[PET-OMAD-S (machine-learned potential)] ordered AlP₀.₅As₀.₅ (space group P3m1): Hill-averaged shear modulus GH = 37.78 GPa, Hill-averaged Young's modulus = 96.89 GPa, elastic stiffness c11 = 130.2 GPa, elastic stiffness c12 = 55.10 GPa, elastic stiffness c13 = 37.26 GPa, elastic stiffness c33 = 147.9 GPa
[PET-OMAD-S (machine-learned potential)] ordered Cd₀.₂₅Hg₀.₇₅S (space group P4̄3m): Hill-averaged shear modulus GH = 15.06 GPa, Hill-averaged Young's modulus = 41.64 GPa, maximum phonon frequency at Γ (simulation cell) = 274.8 cm^-1, mixing energy relative to HgS and CdS in the F4̄3m structure = 2.313 meV/atom, Poisson's ratio from the Hill-averaged bulk and shear moduli = 0.382, vL (polycrystal) = 3.373 km s⁻¹
[PET-OMAD-S (machine-learned potential)] Heusler YPd2Pb (space group Fm-3m): Hill-averaged shear modulus GH = 25.73 GPa, Hill-averaged Young's modulus = 71.26 GPa, elastic stiffness c11 = 121.7 GPa, elastic stiffness c12 = 94.00 GPa, elastic stiffness c44 = 38.95 GPa, Poisson's ratio from the Hill-averaged bulk and shear moduli = 0.385
[PBEsol] Y4As3P (space group Pm-3m): Hill-averaged shear modulus GH = 56.75 GPa, Hill-averaged Young's modulus = 139.2 GPa, maximum phonon frequency at Γ (simulation cell) = 237.7 cm^-1, mixing energy relative to YAs and YP in the Fm3̄m structure = 7.106 meV/atom, Poisson's ratio from the Hill-averaged bulk and shear moduli = 0.226, vL (polycrystal) = 5.429 km s⁻¹
[PBEsol] Sc2AlN3 (space group I4/mmm), +4.5% uniaxial strain along [001]: Hill-averaged shear modulus GH = 155.2 GPa, Hill-averaged Young's modulus = 365.6 GPa, elastic stiffness c11 = 476.5 GPa, elastic stiffness c12 = 73.75 GPa, elastic stiffness c13 = 104.7 GPa
[PET-OMAD-S (machine-learned potential)] LiI (space group Fm-3m): Hill-averaged shear modulus GH = 14.98 GPa, Hill-averaged Young's modulus = 36.54 GPa, elastic stiffness c11 = 42.14 GPa, elastic stiffness c12 = 11.52 GPa, elastic stiffness c44 = 14.76 GPa, maximum phonon frequency at Γ (simulation cell) = 179.1 cm^-1; vs experiment: shear modulus = 10.89 GPa (rock salt, single crystal, 295 K, Hill average of single-crystal constants, ultrasonic pulse), Young's modulus = 27.45 GPa (NaCl structure, polycrystal, 298 K, Voigt-Reuss-Hill average of single-crystal constants, from single-crystal elastic constants), C11 = 28.5 GPa (NaCl type, 298 K, adiabatic), C12 = 14.3 GPa (an adiabatic constant, at room temperature), C44 = 13.5 GPa (300 K)
[PET-OMAD-S (machine-learned potential)] CsCl-type RbI (space group Pm-3m): Hill-averaged shear modulus GH = 7.10 GPa, Hill-averaged Young's modulus = 18.02 GPa, elastic stiffness c11 = 27.74 GPa, elastic stiffness c12 = 5.70 GPa, elastic stiffness c44 = 5.24 GPa, maximum phonon frequency at Γ (simulation cell) = 62.94 cm^-1; vs experiment: RbI (Fm-3m): shear modulus = 4.9 GPa (polycrystal, 298 K), Young's modulus = 13 GPa (polycrystal, 298 K)
[PET-OMAD-S (machine-learned potential)] cubic ruthenium diselenide: Hill-averaged shear modulus GH = 100.9 GPa, Hill-averaged Young's modulus = 245.3 GPa, elastic stiffness c11 = 314.2 GPa, elastic stiffness c12 = 58.90 GPa, elastic stiffness c44 = 86.13 GPa, Poisson's ratio from the Hill-averaged bulk and shear moduli = 0.216